| Formula | Space group | Case | Functional | Remark | Result | experiment |
|---|---|---|---|---|---|---|
| 4H polytype of SiC containing 10^19.95 Al atoms/cm³ and 10^19.8 Ge atoms/cm³ as dopants after growth at 2200 °C with anion share 0.9 | - | - | VASP (PBEsol) | in holes, at the solubility limit | doping limit in cm⁻³ (log10) 20.69 | - |
| Lu2Ru2Al | C2/c | - | BEEF-vdW | - | computed bandgap energy 0.00 eV | - |
| (112) Pt2B2O surface | I4/mmm | - | PBE | - | workfunction 5.03 eV | - |
| Sm2Bi4O9 | P2 | - | HSE06 | 4f moments left out | net magnetization 0.00 μB per atom | - |
| double perovskite Ba2SmSbO6 | - | - | r2SCAN | 4f moments left out | net magnetization 0.00 μB per atom | - |
| (010) BaRh surface | Cmcm | - | r2SCAN | - | surface energy σ 0.33 J m⁻² | - |
| α-MoSi2 | I4/mmm | - | r2SCAN | - | E_form -0.47 eV/atom | formation enthalpy = -31 kcal/mol (298 K) |
| Sr4CN2Te3 | R-3m | - | a learned potential, on a structure that the potential relaxed and DFT didn't | - | V_MLIP (MLIP-relaxed geometry, not DFT-relaxed) 28.27 Å3/atom; MLIP formation energy (MLIP-relaxed structure, no DFT relaxation) -1.520 eV/atom; MLIP energy above competing phases (MLIP-relaxed structure, no DFT relaxation) 52 meV/atom | - |
| Si: the Si(001) surface with 1 B, 1 Cl and 4 H added, structure 3e1a5e | - | - | Our DFT code (PBEsol) | - | energy relative to the initial configuration 0.60 eV | - |
| Sm4N2Se3 | C2/m | - | PBEsol | - | PBEsol band gap excluding f states (at the Hubbard-I valence) 1.2 eV | - |
| 4H-SiC, doped with 10^20.15 cm⁻³ B, grown at 1600 °C with anion share 1 | - | - | VASP (PBEsol with hybrid band edges) | - | log10 p (cm^-3) 14.78; supersaturation in energy terms 0.782 eV | - |
| LiPbBr3 | R3c | - | HSE06 | - | computed lowest direct bandgap 4.41 eV | - |
| YBiF6 | Pmn21 | - | HSE06 | - | computed bandgap energy 6.96 eV | - |
| YCu2InP2 | P-3m1 | - | r2SCAN | - | volume 18.7 Å3/atom | - |
| NdNi2Ge2 | I4/mmm | - | r2SCAN | - | E_form -0.72 eV/atom | - |
| (001) BaCuGe surface | Pnma | - | RPBE | - | activation barrier E_a for dissociating gaseous NH3 on the surface, calculated with the RPBE functional 0.41 eV; DFT-RPBE NH3 dissociation barrier relative to the adsorbed molecule 0.89 eV; RPBE transition-state energy for NH3 dissociation 0.41 eV; RPBE E_ads(NH3, molecular) -0.48 eV; RPBE dissociative adsorption energy of NH3 (adjacent fragments) -0.61 eV | - |
| FeSb | Cmcm | - | r2SCAN | - | volume 18.5 Å3/atom | - |
| Sr2HgBr6 | R-3 | - | rev-vdW-DF2 | - | E_form -1.55 eV/atom | - |
| LaNi2ThN4 | I-42m | - | r2SCAN | - | theoretical density 8.69 g cm⁻³; formation energy with respect to competing phases 80 meV/atom; cohesion energy 5.64 eV/atom; Fermi-level density of states 0.48 per eV per atom | - |
| RhBO3 | R-3c | - | r2SCAN | - | net magnetization 0.00 μB per atom | - |
| selenium-doped Al28Ga16B4N48 subjected to −1% strain | - | - | VASP (PBEsol, Makov-Payne) | - | depth of E(+/−) 0.247 eV; vertical ionization energy of the defect 1.37 eV | - |
| InSnF3 | R3c | - | optB86b-vdW | - | theoretical density 4.93 g cm⁻³ | - |
| HfO2: polar orthorhombic HfO2 with 1 La, 1 O, 1 Y and 2 H added, and 2 Hf removed, in charge state −2, structure f37d0c | - | - | Our DFT code (PBEsol) | - | energy relative to the initial configuration -0.34 eV | - |
| matlockite (PbClF) | P4/nmm | - | r2SCAN | - | volume 20.4 Å3/atom | volume = 20.32 Å³/atom (diffraction) |
| Sr2Pd6Sb | C2/m | - | r2SCAN | - | volume 20.1 Å3/atom | - |
| CaIn2O4 | Fd-3m | - | r2SCAN | - | E_form -2.25 eV/atom | - |
| KZn3AlS5 | Pmn21 | no spin | r2SCAN+rVV10 | - | theoretical density 3.30 g cm⁻³; cohesion energy 3.64 eV/atom | - |
| NaScGaF7 | C2 | - | r2SCAN | - | E_form -3.47 eV/atom | - |
| KPbF3 | R3c | - | r2SCAN | - | volume 19.2 Å3/atom | - |
| MoC-gated HfO2/SiO2 bilayer (1.8 nm/0.7 nm) containing 1 cap-plane Al along with 3 O-plane and 4 contact-plane vacancies | - | - | Our DFT code (PBE) | - | threshold voltage 0.693 V; log10 of the gate leakage current density -6.44 A/cm²; channel sheet charge density 0.414 10¹²/cm²; gate effective work function 4.90 eV; ideal work of separation 7.35 J m⁻² | - |
| MnCo5Ge2 | P4/mmm | - | r2SCAN | - | largest site-resolved magnetic moment 3.34 Bohr magnetons; saturation magnetic polarisation J_s 1.31 T; Fermi-level spin polarization magnitude 39 %; magnetic energy difference ΔE = E_other − E_FM (lowest-energy other order) 170 meV per magnetic atom | - |
| La3RuIn | Pm-3m | - | r2SCAN | - | net magnetization 0.00 μB per atom | - |